First-principles data

With optB88-vdW, we obtain for Ti7C2N5 in C2/m (C2/m order with 52% unlike pairs) (remark: doubtful: it includes the strain energy of another functional's geometry) a ΔH_f of -1.74 eV/atom.
Calculations on cubic strontium zirconate with GGA-PBEsol yield a V/N of 14.1 Å³ per atom. Measurements on SrZrO3 (Pnma) find a volume of 13.79 Å³/atom (diffraction).
Calculations on ordered W0.25Mo0.75Se2 in Imm2 with optB88-vdW yield a theoretical bandgap energy of 0.77 eV.
Calculations on SnReS3Se in P3m1 (at p = 1.5 GPa) with HSEsol yield a net magnetization of 0.50 μB/atom.
Calculations on Lu4Sb2O in I4/mmm with GGA-PBE yield a density of states within about 0.2 eV of the Fermi energy of 0.502 states/eV per atom.
Calculations on a two-dimensional structure of MoZrTaSe6 with GGA-PBE (remark: doubtful) yield a density of states within about 0.2 eV of the Fermi energy of 0.513 states/eV per atom.
Calculations on PtPdGeSi in Pmn21 (+2% uniaxial strain along [001], other dimensions held) with GGA-PBE yield a density of states within about 0.2 eV of the Fermi energy of 0.260 states/eV per atom, an E_strained − E_unstrained of 3.941 meV atom⁻¹ and a σ (uniaxial, tension positive) of 4.002 GPa.
Calculations on Nb3Ge in Pm-3m with PET-OMAD-S (machine-learned potential) yield a V/N of 16.7 Å³ per atom. In experiments on Nb3Ge (Pm-3n), the volume is 17.25 Å³/atom (diffraction).
With PBE+D3(BJ), we obtain for WSSe in Cm (biaxially strained by +1.6% in the (100) plane) a lattice parameter a of 25.47 Å, a unit cell dimension b of 3.268 Å, a lattice constant c of 5.657 Å, a mass per unit volume of 8.532 g cm⁻³, an average distance from each atom to its closest neighbor of 2.460 Å and a shortest center-to-vertex distance in the W coordination polyhedron of 2.413 Å.
Calculations on ordered In0.875Al0.125P0.25As0.75 in Pm (at p = 4 GPa) with PET-OMat-S (machine-learned potential) yield a V/N of 26.2 Å³ per atom.
With GGA-PBE, we obtain for MnPtSb in F-43m a frequency of the lowest Γ-point optical mode (negative values denote imaginary frequencies) of 157.3 cm-1.
With rigid-ion Morse (force field), we obtain for ordered Ba0.5Sr0.5TiO3 in P4mm (biaxially strained by +1.6% in the (001) plane) (remark: doubtful) a V/N of 12.6 Å³ per atom.
Calculations on ordered GaP0.8As0.2 in R3m with AM05 yield a V/N of 21.1 Å³ per atom.
With GGA-PBE, we obtain for Ta9Co2S6 in P-62m ((0001) biaxial strain, ε_∥ = +1.5%, ε_⊥ = 0) an average distance from each atom to its closest neighbor of 2.473 Å, a shortest center-to-vertex distance in the Ta coordination polyhedron of 2.431 Å and a distance from tantalum to the furthest atom in its first coordination sphere of 2.573 Å.
Calculations on AgCu3O2 in Cmce (biaxially strained by -1% in the (001) plane) with r²SCAN+D3(BJ) yield a direction-averaged hole mass m_h (harmonic mean) of 0.526 m0.
With LDA, we obtain for Li2Pb in Fd-3m (same cell size and shape as Ga2Pb) a theoretical bandgap energy of 0.00 eV.
With GGA-PBEsol, we obtain for AuTe2I in Pmma (-2.4% strain applied along the [010] axis) (remark: doubtful) a density of states within about 0.2 eV of the Fermi energy of 0.100 states/eV per atom.
With MEAM (force field), we obtain for α-iron (+1.5% strain applied along the [110] axis) an E_strained − E_unstrained of 1.899 meV atom⁻¹ and a σ (uniaxial, tension positive) of 3.453 GPa.
Calculations on ordered AlAs0.75Sb0.25 in P3m1 with GGA-PBEsol yield a frequency of the lowest Γ-point optical mode (negative values denote imaginary frequencies) of 44.11 cm-1.
Calculations on In2Ga4N3As3 in P3m1 with GGA-PBE yield a mass per unit volume of 6.069 g cm⁻³, an average distance from each atom to its closest neighbor of 2.300 Å, a lattice parameter a of 3.142 Å, a lattice constant c of 24.82 Å and an avg. NN distance at the N site (4 neighbors) of 1.969 Å.
Calculations on Zn2NBr in Pnma (biaxially strained by +1.2% in the (100) plane) with GGA-PBE yield a lattice parameter a of 6.219 Å, a unit cell dimension b of 6.245 Å, a lattice constant c of 7.867 Å, a mass per unit volume of 4.884 g cm⁻³, an average distance from each atom to its closest neighbor of 2.091 Å and a shortest center-to-vertex distance in the N coordination polyhedron of 1.898 Å.
With GGA-PBE, we obtain for TiVO4 in I-4m2 (+3.6% uniaxial strain along [001], other dimensions held) a density of states within about 0.2 eV of the Fermi energy of 0.580 states/eV per atom, a spin polarization near E_F of 98.36 %, a largest local spin magnetic moment μ_spin of 0.812 Bohr magnetons and a σ (uniaxial, tension positive) of 5.993 GPa.
Calculations on TlAlSe2 in I4/mcm ((100) biaxial strain, ε_∥ = +2.25%, ε_⊥ = 0) with LDA yield a theoretical bandgap energy of 0.30 eV.
With RPBE, we obtain for MnCo2Pt3Ni2 in P4mm a theoretical bandgap energy of 0.00 eV.